Computed values

ZrTaN<sub>2</sub> (space group P4/mmm) / r²SCAN / formation energy: -1.4 eV atom⁻¹
TiNb2 (space group Cmcm), no spin / r²SCAN / formation energy: 0.1 eV atom⁻¹
Hf<sub>4</sub>BN<sub>3</sub> (space group R-3m) / r2SCAN+rVV10 / formation energy: -1.7 eV atom⁻¹
Pd<sub>3</sub>In<sub>7</sub> (space group Im-3m) / r²SCAN / formation energy: -0.5 eV atom⁻¹; vs experiment: formation enthalpy -430 kJ/mol (at 300 K, by direct drop calorimetry)
CuCdGaS<sub>3</sub> (space group Cm) / HSE / formation energy: -0.7 eV atom⁻¹
rhombohedral Sb2Se3 (space group R-3m) / optB86b-vdW / formation energy: -0.3 eV atom⁻¹; vs experiment: Sb2Se3 (Pnma): formation enthalpy -128.7 kJ/mol (298.15 K)
HfCuSi (space group I4/mmm) / r²SCAN / formation energy: -0.6 eV atom⁻¹
TaNb<sub>2</sub>O<sub>7</sub>F (space group Cmm2), no spin / HSE / formation energy: -2.9 eV atom⁻¹